Pb9(ClO4)2F16 (R-3): calculated and measured properties

### Volume
| source | value | notes |
|---|---|---|
| r2SCAN+rVV10 | 16.29 Å³/atom | calculated |
| measured | 16.84 Å³/atom | 150 K, diffraction |